DFT results

At the PBE level, ZrCoSi2 (P4/mmm) shows a ΔH_f of -0.40 eV/atom. According to r²SCAN+rVV10, Al3B4N7 (Cm) (pressure: 8 GPa) has a lattice constant a of 7.277 Å, a lattice constant b of 5.700 Å, a cell parameter along the c axis of 7.198 Å, a mass density of 2.828 g/cm³, an average nearest-neighbor distance of 1.507 Å and a min. N–1NN distance of 1.401 Å. At the revPBE level, Ge2Ga2Te5 (Cm) (remark: doubtful: it includes the strain energy of another functional's geometry) shows a ΔH_f of -0.11 eV/atom. According to PBEsol, Ta2Nb2AsP3 (Cm) (under biaxial strain of -2.4% in the (010) plane) has a lattice constant a of 11.56 Å, a lattice constant b of 3.408 Å, a cell parameter along the c axis of 6.548 Å, a mass density of 9.609 g/cm³, an average nearest-neighbor distance of 2.501 Å and a min. Nb–1NN distance of 2.481 Å. According to HSE06, ScSi2NbO8 (I-4m2) (under biaxial strain of -3.6% in the (110) plane) has a calculated smallest direct gap of 4.680 eV. According to PBE+U, Ba2MnInF9 (P21) has a magnetization M of 0.39 μ_B/atom. According to mBJ, PbBi2SnO6 (R32) (pressure: 2.5 GPa) has a calculated band-gap energy of 1.56 eV. According to HSEsol, YGa2AlN4 (Pm) has a calculated band-gap energy of 2.84 eV. At the PBE level, InBPSb (R3m) shows a DOS near E_F (about ±0.2 eV) of 0.331 states/eV per atom and a mean Fermi velocity ⟨v_F⟩ of 8.435 10⁵ m/s. At the PBEsol level, δ-tungsten carbide (+2.4% shear deformation between [1-100] and [11-20]) shows a softest optical mode frequency at q = 0 (negative if unstable) of 590.6 cm-1. According to PET-OMAD-S (machine-learned potential), SrMg2 (Fd-3m) has a V/N of 30.6 Å³ per atom. Measurements on SrMg2 (P63/mmc) find a volume of 31.40 Å³/atom (diffraction). At the LDA level, LiLa4CuO8 (Cmmm) (uniaxial strain ∥ [100]: +2.4%) shows a V/N of 12.5 Å³ per atom. In the lab, unstrained LiLa4CuO8 (Cmmm) shows a volume of 12.96 Å³/atom (diffraction). According to revPBE+D3(BJ), a sheet of CdCl2 has a calculated smallest direct gap of 4.084 eV. According to PBEsol, cubic lanthanum aluminate (Pm-3m) has a V/N of 10.7 Å³ per atom. Experiment gives it a volume of 11.11 Å³/atom (diffraction). According to LDA, MnZnS2 (Cm) has a V/N of 18.9 Å³ per atom. At the r2SCAN level, InSnTe2 (P4/mmm) (remark: without LO-TO splitting) shows a highest phonon wavenumber at q = 0 (without LO–TO splitting) of 97 cm-1. According to PBEsol, Rb2TeCl3I3 (R3m) has a ΔH_f of -1.13 eV/atom. According to r2SCAN, beta-quartz silica (+1% axial strain along [11-20] at fixed cross-section) has a strain energy of 0.740 meV/atom and an axial stress under uniaxial loading (tensile positive) of 2.103 GPa. At the LDA level, LiMg6MnO8 (P4/mmm) shows a calculated band-gap energy of 0.00 eV. At the SevenNet-l3i5 (machine-learned potential) level, YLaAl2O6 (P-3m1) shows a bulk modulus B of 155 GPa. According to PET-OMat-S (machine-learned potential), γ-Nb4N3 (I4/mmm) (under biaxial strain of +1% in the (100) plane) has a strain energy of 4.494 meV/atom and an average in-plane stress (tensile positive) of 5.710 GPa. According to SevenNet-0 (machine-learned potential), NaNbO2 (P-6m2) has a V/N of 12.6 Å³ per atom. Measurements on NaNbO2 (P63/mmc) find a volume of 11.01 Å³/atom (diffraction). At the r2SCAN level, SiGeN2O (P2_1) shows a V/N of 12.8 Å³ per atom. At the PBE+D3(BJ) level, ordered AlAs0.5Sb0.5 (P3m1) (uniaxial strain ∥ [0001]: +1%) shows a V/N of 25.9 Å³ per atom. At the PBE level, IrCo (R-3m) (-1.5% biaxial strain in the (0001) plane) (remark: not the ground state) shows a V/N of 12.6 Å³ per atom. According to PBE+D3(BJ), BiSbSTe2 (Cm) has a min. S–1NN distance of 2.701 Å and a largest S–ligand distance in the first coordination shell of 3.050 Å. According to PBEsol, ordered Hf0.5Zr0.5O2 (Cmmm) (under biaxial strain of +0.5% in the (001) plane) (remark: doubtful) has an electron effective mass of 0.86 m_0. At the GFN1-xTB (tight binding) level, a 2D sheet of ordered MoS1.5Se0.5 (under an in-plane biaxial strain of +2%) shows a calculated band-gap energy of 0.95 eV. At the vdW-DF-cx level, HfNb3N4 (R-3m) (pressure: 2 GPa) shows a calculated band-gap energy of 0.00 eV. According to PBE+U, KNaMn4O9 (C2/m) has a maximum local spin moment of 3.300 Bohr magnetons. At the PBE level, Ga4N3P (P3m1) (under biaxial strain of -1.5% in the (10-10) plane) shows a V/N of 13.5 Å³ per atom. According to PET-MAD-S 1.6 (machine-learned potential), δ-molybdenum mononitride (P6_3mc) (remark: doubtful: it includes the strain energy of another functional's geometry) has a ΔH_f of -0.53 eV/atom. In experiments on MoN (phase not stated), the formation enthalpy is -17 kcal/mol, or -0.369 eV/atom.